| Crystal | Symmetry | System | Method | Remark | Result | measured |
|---|---|---|---|---|---|---|
| CsFeI3 | C2/m | - | HSE06 | - | largest local spin magnetic moment μ_spin 3.504 μ_B | - |
| Zr₂Ta₂WC₅ | C2/m | neutral interstitial H atom, supercell size: 30 atoms, reference: pure elements | PET-MAD-S 1.6 (machine-learned potential) | - | formation energy 1.45 eV | - |
| CdI2-type palladium ditelluride | - | Zr substituting for Pd, 1 out of 9 | HSE06 | - | DOS near EF (about ±0.4 eV) 0.370 states/eV per atom | - |
| BiTaO4 | Cm | (010) surface, 5.9 Å film | PBEsol | - | calculated minimum direct band gap 3.394 eV | bulk BiTaO4 (P-1): band gap 2.77 eV (powder, UV-visible diffuse reflectance) |
| Ti₅In₁₁ | P4mm | Ge substituting for In (site 6 of 7), 1 out of 22 | r²SCAN+SOC | doubtful: it includes the strain energy of another functional's geometry | energy of substitution 0.10 eV | - |
| In4GaAl3Sb8 | R3m | Pb substituting for In (site 1 of 2), 1 in 8 | LDA | doubtful: it includes the strain energy of another functional's geometry | energy of substitution 0.91 eV | - |
| Ti2AlC MAX phase | P63/mmc | V substituting for Al, 1 in 8 | optB86b-vdW | - | DOS near EF (about ±0.4 eV) 0.549 states/eV per atom; spin polarisation in the vicinity of the Fermi level 5.61 %; net spin magnetization integrated over the cell 2.556 μ_B; largest local spin magnetic moment μ_spin 1.506 μ_B | - |
| Ba₂AgB₂S₆ | C2/m | - | PBEsol | - | cell volume per atom 22.3 Å³ per atom | - |
| MgCdZn₂Te₄ | Amm2 | Cu substituting for Zn, 1 out of 8 | HSE06 | doubtful: it includes the strain energy of another functional's geometry | energy of substitution 1.62 eV | - |
| Zr₄GaSi | I422 | - | r²SCAN+SOC | - | heat of formation -0.69 eV per atom | - |
| Mg₄Au₃Ge | P4/mmm | neutral Mg on the Au site (next to 6 Au and 8 Mg), supercell size: 32 atoms, reference: pure elements | PBEsol | - | formation energy 1.00 eV | - |
| Ta₂RuCo₅ | Cmmm | - | PBEsol | - | heat of formation -0.25 eV per atom | - |
| YNiP₂ | I-4m2 | Te substituting for P, 1 out of 18 | HSE06 | - | DOS near EF (about ±0.4 eV) 0.235 states/eV per atom | - |
| Nb₁₀PtAu | P-1 | - | SevenNet-0 (machine-learned potential) | - | heat of formation -0.14 eV per atom | - |
| ordered GaP₀.₅Sb₀.₅ | Pmc2₁ | - | MACE-MPA-0 (machine-learned potential) | - | bulk modulus B 65 GPa | - |
| lithium niobite (LiNbO₂) | - | - | HSE06 | - | calculated widest band gap in the vicinity of the Fermi level 2.424 eV; calculated HOMO-LUMO energy gap ΔEHL 2.424 eV | - |